With BEEF-vdW, we obtain for rhombohedral Na$_{2}$Ta$_{4}$O$_{11}$ in R$\bar{3}$c a theoretical minimum direct band gap of 3.64 eV. As measured, it has a smallest direct gap of 4.5 eV (powder, UV-vis diffuse reflectance).
With HSE06 hybrid DFT, we obtain for alpha-sodium trioxovanadate(V) a theoretical minimum direct band gap of 5.06 eV. Experiment gives NaVO3 (C2/c) a band gap of 3.1 eV (powder, 295 K, diffuse reflectance).
Calculations on orthorhombic Rb(H$_{2}$SeO$_{3}$)(HSeO$_{3}$) in P2$_{1}$2$_{1}$2$_{1}$ with HSEsol yield a theoretical energy gap of 5.67 eV. Experiment gives it an optical gap of 4.84 eV (single crystal, 293 K, optical absorption edge).
Calculations on alpha-aluminium oxide in R$\bar{3}$c with revPBE yield a shear modulus (isotropic average) of 140 GPa, a polycrystalline elastic modulus E of 347 GPa, an isotropic Poisson's ratio of 0.238, an elastic constant C$_{11}$ of 433 GPa, an elastic constant C$_{12}$ of 144 GPa and an elastic constant C$_{13}$ of 99.9 GPa. Measurements on it find a shear modulus of 163 GPa (corundum, polycrystal, 298 K), a Young's modulus of 390 GPa (99% Al2O3 ceramic), a Poisson's ratio of 0.21 (ceramic, sintered), a C11 of 497.6 GPa (sapphire, single crystal), a C12 of 164 GPa (trigonal (-3m), single crystal) and a C13 of 111 GPa (trigonal, single crystal, 298 K, adiabatic).